Simulation summary

Calculations on a neutral Sc vacancy in Sc2CrSbO8 [Cmmm] (24-atom cell) with r2SCAN (remark: doubtful) yield a largest spin moment on one atom of 0.127 μB.
Calculations on P substituting for Zn in ZnWO4 [P2/c] (1 in 8) with HSE06 (remark: doubtful: two programs disagree under PBEsol) yield a largest spin moment on one atom of 0.442 μB.
With HSE12s, we obtain for a (110)-cut slab of GdPdBi (around 12 Å in thickness) a largest spin moment on one atom of 7.084 μB.
Calculations on Na3Mn2SbO6 [C2/m] with r2SCAN yield a largest spin moment on one atom of 4.380 μB.
In the lab, YbMnSb2 (orthorhombic Pnma) shows an ordered moment of 3.17 μB (single crystal, for Mn, single-crystal neutron diffraction). Calculations on YbMnSb2 [P4/nmm] with MS1 (remark: 4f levels left out; 4f moments left out) yield a largest spin moment on one atom of 3.571 μB.
Calculations on cubic BaSrUCoO$_6$ [F$\bar{4}$3m] with HSE06 yield a largest spin moment on one atom of 2.642 μB.
With SCAN+rVV10, we obtain for cubic WMo$_2$Cr [F$\bar{4}$3m] (remark: doubtful: the moment doesn't fit the electron count, so bands are partly filled on this k-mesh) a largest spin moment on one atom of 0.757 μB.
In the lab, CuC4N6 (Pnnm) shows an ordered moment of 1.05 μB (powder, for Cu). With vdW-DF-cx, we obtain for tetragonal CuC$_4$N$_6$ [P4$_2$/mnm] a largest spin moment on one atom of 0.621 μB.
Calculations on neutral hydrogen at an interstitial site in trigonal NaBaGaF$_6$ [P312] (27-atom supercell) with LDA (remark: doubtful: differences from other cells or methods may come from unequal k-meshes, smearings or other settings) yield a largest spin moment on one atom of 0.238 μB.
Calculations on trirutile nickel tantalate(0 0 1) surface (13.5 Å thick layer) with HSE06 yield a largest spin moment on one atom of 1.759 μB.
With v2-sregTM, we obtain for the (001) surface of Cr6Rh5Pt [Immm] (5.6 Å film) (remark: doubtful: the cells may be in different spin or electronic states, so their differences needn't come from the stated change) a largest spin moment on one atom of 2.910 μB.
Calculations on NpOSe [P4/nmm] with MS-PBEl yield a largest spin moment on one atom of 3.192 μB.